DFT (PBEsol) predicts that Hf5Fe4Cu [P4/mmm] has a volume of 15.2 Å³/atom. DFT (PBEsol) gives Sr2TaNO3 [Immm] (under 6 GPa pressure) a volume of 14.0 Å³/atom. MACE-MPA-0 (machine-learned potential) predicts that WPt5 [P4/mmm] has a volume of 15.7 Å³/atom. DFT (r2SCAN) predicts that Fe5Co2Ni [R3m] has a volume of 11.5 Å³/atom. DFT-LDA gives Sr4Te3S [Pm-3m] a volume of 32.8 Å³/atom. DFT (PBEsol) gives V10Os [C2/m] a volume of 13.0 Å³/atom. hybrid DFT (HSE06) predicts that Si3C4 [C2/m] has a volume of 9.9 Å³/atom. PET-OMAD-S (machine-learned potential) gives Ti5Ir [Cmmm] a volume of 15.4 Å³/atom. r2SCAN+rVV10 gives C2H12F6N6Ti [C2/m] (+1.2% biaxial strain in the (001) plane) a volume of 9.4 Å³/atom. AM05 gives hafnium silicate [F-43m] (uniaxial [110] strain of +1.2%) a volume of 23.2 Å³/atom. Experiment gives unstrained HfSiO4 (I41/amd) a volume of 10.73 Å³/atom (diffraction). LDA+U gives lithium hexafluoroplumbate [P-31m] a volume of 10.8 Å³/atom. WC gives KRhGeS4 [Imma] a volume of 20.9 Å³/atom. DFT (r2SCAN) gives Ti3Re8Al [P3m1] ((0001)-plane biaxial strain: -1.5%) a volume of 15.8 Å³/atom. r2SCAN+rVV10 gives CoPtAgCu [Pmm2] a volume of 13.9 Å³/atom. rVV10 predicts that C10H8As3O6V [C2] has a volume of 13.0 Å³/atom. MEAM (force field) predicts that L12 TiPt3 [Pm-3m] (uniaxial [001] strain of -0.5%) has a volume of 15.3 Å³/atom. In experiments on unstrained TiPt3 (Pm-3m), the volume is 14.80 Å³/atom (diffraction). rVV10 predicts that AsSCl [P-1] has a volume of 24.5 Å³/atom. DFT (PBEsol) gives K2Sn4SeS7 [P1] ((010)-plane biaxial strain: +3%) a volume of 30.4 Å³/atom. GAM predicts that pyrite-type palladium diselenide (under 15 GPa pressure) has a volume of 18.8 Å³/atom. Measurements on PdSe2 (Pbca) at ambient pressure find a volume of 21.20 Å³/atom (diffraction). DFT (PBEsol) gives MgZnCo4S8 [F-43m] a volume of 15.7 Å³/atom. optB88-vdW gives CaYSeS [P4mm] a volume of 23.3 Å³/atom. DFT-LDA gives AlBN2 [P3m1] ((0001)-plane biaxial strain: +1.5%) a volume of 8.2 Å³/atom. DFT (PBEsol) gives Hf2ZrTaW4Si4 [Amm2] a volume of 15.7 Å³/atom. DFT (PBEsol) gives Nb2VN3 [Cm] (uniaxial [100] strain of -1.2%) a volume of 9.7 Å³/atom. DFT (PBEsol) gives SrPdP6 [C2/m] a volume of 20.5 Å³/atom. DFT (PBEsol) predicts that scandium(III) telluride [Fddd] (under 1.5 GPa pressure) has a volume of 27.5 Å³/atom. As measured, Sc2Te3 (Fddd) at ambient pressure has a volume of 29.41 Å³/atom (298 K, diffraction). SevenNet-0 (machine-learned potential) gives In2Ga2NAs3 [P3m1] a volume of 23.4 Å³/atom. DFT (r2SCAN) predicts that L12 PtNi3 [Pm-3m] (spin-paired calculation) has a volume of 11.7 Å³/atom. DFT (r2SCAN) gives BaSrCa4P4 [C2/m] a volume of 29.9 Å³/atom. PET-MAD-S 1.6 (machine-learned potential) gives ordered InP0.5As0.5 [P-3m1] (P-3m1 chemical order, 12% hetero-pairs) a volume of 22.2 Å³/atom. DFT (PBEsol) gives Ga5Al2P4Sb3 [R3m] a volume of 23.8 Å³/atom. hybrid DFT (HSE06) predicts that Cu2Au3Sn [Cmmm] has a volume of 16.7 Å³/atom.